First-principles data

NaCl-type SnTe, uniaxial strain ∥ [001]: -1.6% by r2SCAN meta-GGA → mean atomic volume 32 Å^3/atom; vs experiment: unstrained SnTe (Fm-3m): volume 31.45 Å³/atom (diffraction)
ZrNbCAs [P-3m1, trigonal] by r2SCAN meta-GGA → lattice parameter a 3.407 Å, unit-cell parameter c 24.41 Å, density 7.336 g/cc, mean nearest-neighbour distance 2.400 Å, minimum distance from Nb to its nearest neighbors 2.260 Å, distance from Nb to its farthest first-shell neighbor 2.278 Å
MnFe8Pd2Ni [Pmm2, orthorhombic], uniaxial strain ∥ [001]: -1.2% by GGA-PBEsol (remark: doubtful) → distance from Pd to its farthest first-shell neighbor 2.604 Å, avg. transverse strain ε_T 0.454 %
SnZnSe2, sheet by GGA-PBEsol → calculated minimum direct band gap 1.324 eV
ordered Mg0.5Cd0.5Sn2O3 [Pm, monoclinic], +1% equibiaxial strain in (001) by r2SCAN meta-GGA → calculated band gap 0.4 eV
ordered Mg0.5Hg0.5SnP2 [I-4, tetragonal] by PET-OMAD-S (machine-learned potential) → mean atomic volume 25 Å^3/atom
LaAsO4 [I41/amd], -3% biaxial strain in the (001) plane, other dimensions held by HSE06 hybrid DFT → mean nearest-neighbour distance 1.794 Å, minimum distance from La to its nearest neighbors 2.365 Å, distance from La to its farthest first-shell neighbor 2.560 Å
CrPt12Zn3 [P4/mmm, tetragonal] by PET-OMat-S (machine-learned potential) → incompressibility 172 GPa
Y2TiPd6 [P6/mmm, hexagonal] by mBEEF (remark: doubtful) → near-Fermi-level density of states (DOS, window half-width ≈ 0.2 eV) 0.696 states/eV per atom, largest atomic spin magnetic moment 1.077 μ_B
Ba5In [P4/mmm] by optPBE-vdW → near-Fermi-level density of states (DOS, window half-width ≈ 0.2 eV) 1.542 states/eV per atom
Ni4Ga3Ge [R3] by r2SCAN meta-GGA → near-Fermi-level density of states (DOS, window half-width ≈ 0.2 eV) 0.242 states/eV per atom
Cd4Hg2SeSTe4 [C222, orthorhombic], +1% biaxial strain parallel to (001), zero out-of-plane strain by CAM-B3LYP → calculated band gap 3.1 eV
Hf3Nb2Se9Te [P3m1, trigonal] by rVV10 → near-Fermi-level density of states (DOS, window half-width ≈ 0.4 eV) 0.357 states/eV per atom
Cs2Rb2NiPdSe4 [Pmm2, orthorhombic] by AM05+U → electron effective mass m* 0.69 m_0
Fe6Si [R-3m], no spin by DFT-LDA (remark: doubtful: it includes the strain energy of another functional's geometry) → E − E_FM (reference started ferromagnetic) 200.2 meV per Fe atom
zinc-blende ZnPo by HSE06 hybrid DFT → formation enthalpy -0.4 eV/atom
Sc2Ni4AlSi3 [P-4m2, tetragonal], sheared by +2.25% between the [110] and [001] axes by GGA-PBEsol → near-Fermi-level density of states (DOS, window half-width ≈ 0.2 eV) 0.574 states/eV per atom, strain energy 1.478 meV atom⁻¹, τ 1.514 GPa
RuMo4Ni [P3m1, trigonal] by GGA-PBEsol → mean atomic volume 14 Å^3/atom
PbBeZn2Te4 [P3m1, trigonal] by HSE06 hybrid DFT → formation enthalpy -0.4 eV/atom
La3Ni2Ge2 [Immm, orthorhombic] by PET-OMat-S (machine-learned potential) → mean atomic volume 24 Å^3/atom
Zn2CdS3 [Cmc21] by SevenNet-0+D3(BJ) (machine-learned potential) → mean atomic volume 21 Å^3/atom
Sc2Co3In [P63/mmc, hexagonal] by r2SCAN meta-GGA → lattice parameter a 5.054 Å, unit-cell parameter c 8.650 Å, density 6.623 g/cc, mean nearest-neighbour distance 2.608 Å
Zr4NiGaN2 [P-6m2], on the lattice of Ti4NiGaN2 by DFT-LDA → near-Fermi-level density of states (DOS, window half-width ≈ 0.2 eV) 0.553 states/eV per atom
Mn2Zr2CGe2 [I4/mmm] by LDA+SOC → near-Fermi-level density of states (DOS, window half-width ≈ 0.2 eV) 0.711 states/eV per atom, largest atomic spin magnetic moment 0.857 μ_B, largest single-atom μ_orb (magnitude) 0.010 μ_B